DFT results

Within a calculation of effective masses (r2SCAN on HSE06's structure, without spin-orbit coupling), β-BiAsO<sub>4</sub> is found to have a hole effective mass in the lightest direction of 1.17 m0, a hole effective mass in the heaviest direction of 1.517 m0 and a VB1–VB2 splitting at the VBM of 0.53 eV.

When In2S3 (I41/amd) is measured, the formation enthalpy is -355.6 kJ/mol, or -0.7371 eV/atom (298 K). Within HSE, In2S3 in I41md is found to have a formation energy per atom of -0.6 eV per atom.

Zn<sub>3</sub>Be<sub>2</sub>Te<sub>5</sub> in C2, no. 5 was studied in r²SCAN, where its electron band mass equals 0.39 m0.

tetragonal CsReO<sub>4</sub> in I4<sub>1</sub>/amd, no. 141 was studied in HSE, where its calculated electronic band gap equals 5.9 eV.

Within G₀W₀@r2SCAN, AlRhO3 in R3m is found to have a lowest direct QP gap from one-shot GW starting from r2SCAN of 3.60 eV and a smallest vertical gap minus band gap by single-shot GW on r2SCAN orbitals of 0.05 eV.

In experiments on Li7Si2 (Pbam), the density is 1.292 g/cm³. Li<sub>7</sub>Si<sub>2</sub> in P6/mmm, no. 191 was studied in r²SCAN, where its volumetric mass density equals 1.31 g/cm³, its cohesion energy equals 2.48 eV per atom and its density of states at the Fermi level equals 0.191 per eV per atom.

When SbTeI (orthorhombic) is measured, the density is 5.96 g/cm³ (X-ray density). Within r2SCAN+D4, SbTeI in C2/m, no. 12 is found to have a volumetric mass density of 5.74 g/cm³ and a formation energy with respect to competing phases of -24 meV atom⁻¹.

BaPtCd in F-43m, no. 216 was studied in r2SCAN+rVV10, where its formation energy per atom equals -0.5 eV per atom.

Within HSE, NaLaTiO4 in P4/nmm is found to have a magnetization M of 0.0 μB per atom.

Within GGA-PBEsol, LiPd<sub>2</sub>Ga<sub>3</sub> in P-3m1, no. 164 is found to have a direction-averaged CLTE (PBEsol, full QHA, T = 300 K) of 21.5 ppm/K, a PBEsol percentage of the other modes' thermal expansion cancelled at 300 K by phonons that stiffen on expansion of 0.0 % and a squared average CLTE at 300 K multiplied by the bulk modulus at 0 K (DFT-PBEsol) of 39.1 J/(m³ K²).

Within r2SCAN, of the electrons alone, at long wavelengths, Li3Sc(BO3)2 in P-3 is found to have a refr. index of 1.727 and a birefringence of 0.072.

In experiments on Ru2NbAl (Fm-3m), the volume is 14.43 Å³/atom (diffraction). Heusler Ru<sub>2</sub>NbAl was studied in r²SCAN, where its volume equals 15 A^3/atom.

Within DD-RSH-CAM with spin-orbit coupling, CsBaSb in Pnma, no. 62 is found to have a calculated electronic band gap of 2.2 eV.

YRuH<sub>3</sub> in Cmcm, no. 63 was studied in GGA-PBEsol, where its volumetric mass density equals 6.58 g/cm³ and its density of states at the Fermi level equals 0.29 per eV per atom.

Sr<sub>3</sub>RhPt<sub>2</sub> in P6<sub>3</sub>/mcm, no. 193 was studied in r2SCAN+rVV10 (remark: the magnetic order is undecided), where its magnetization M equals 0.1 μB per atom.

Within r²SCAN, LiSrSb in P-62m, no. 189 is found to have an effective electron mass m<sub>n</sub>* in the direction of lowest mass of 0.132 m0, a maximum directional electron effective mass of 1.064 m0, an electron effective mass for density of states calculations of 0.509 m0, a CB to CB+1 separation ΔE at the CBM k-point of 1.19 eV, a hole effective mass in the lightest direction of 0.154 m0 and a hole effective mass in the heaviest direction of 0.688 m0.

In experiments on Na2CO3 (C2/m), the volume is 11.52 Å³/atom (diffraction). Na<sub>2</sub>CO<sub>3</sub> in Pmmn, no. 59 was studied in r²SCAN, where its volume equals 13 A^3/atom.

Ti<sub>2</sub>In<sub>5</sub> in P4/mbm, no. 127 was studied in r2SCAN+rVV10, where its volume equals 21 A^3/atom.

Within r2SCAN+rVV10, Tl2SeBr4Cl2 in I4/mmm is found to have an electron band mass of 0.41 m0.

Within PBEsol, harmonic, NaN3 in I4/mcm (element: Na) is found to have a lowest Γ-point optical phonon frequency (PBEsol, negative if imaginary) of 75 cm^-1, a highest zone-centre vibrational frequency in PBEsol neglecting LO–TO splitting of 2135 cm^-1, a min ω<sub>ph</sub>(q) over cell-doubling q (PBEsol, < 0 if imaginary) of 9 cm^-1, a most negative phonon frequency (PBEsol, 0 if no imaginary modes) of 0 cm^-1, a PBEsol highest phonon frequency ω<sub>max</sub> of 2188 cm^-1 and a ⟨ω<sub>ph</sub>⟩ from PBEsol of 497 cm^-1.

MgAlSiN<sub>3</sub> in Cc, no. 9 was studied in GGA-PBEsol, where its volume equals 11 A^3/atom.

Li<sub>2</sub>B<sub>2</sub>TeSe<sub>3</sub> in C2, no. 5 was studied in r²SCAN, where its volumetric mass density equals 4.35 g/cm³, its formation energy with respect to competing phases equals 102 meV atom⁻¹ and its cohesion energy equals 3.73 eV per atom.

Within anisotropic Eliashberg theory in PBEsol, YIrBi in F-43m is found to have an anisotropic Eliashberg T<sub>c</sub> of 1.0 K.

In experiments on NaAlO2 (β, Pna21), the density is 2.693 g/cm³. Within r²SCAN, NaAlO<sub>2</sub> in P4/nmm, no. 129 is found to have a volumetric mass density of 2.84 g/cm³, a formation energy with respect to competing phases of 263 meV atom⁻¹ and a cohesion energy of 5.14 eV per atom.